Computed values

formula; symmetry; functional; remark; formation enthalpy [eV/atom]; measured
chrome carbide; Cmcm, no. 63; DFT (r2SCAN); doubtful: it includes the strain energy of another functional's geometry; 0.06; Cr3C2 (Pnma): formation enthalpy = -81.1 kJ/mol (298 K, adiabatic oxygen combustion calorimetry)
MnAu2In; Pmmm; DFT (r2SCAN); -; -0.24; -
MoCr2C; Cmcm, no. 63; TM; doubtful: it includes the strain energy of another functional's geometry; -0.10; -
Co4Ni5Pt; Amm2, no. 38; SOGGA11; doubtful: it includes the strain energy of another functional's geometry; 0.02; -
Zn6Se4TeS; C222; DFT (r2SCAN); -; -0.80; -
RuNi2Si2; I4/mmm; SevenNet-0 (machine-learned potential); -; -0.30; -
YGaO3; Pm-3m, no. 221; vdW-DF-C09; -; -2.82; -
KScNb2O6; I-42m, no. 121; DFT (LDA); -; -2.95; -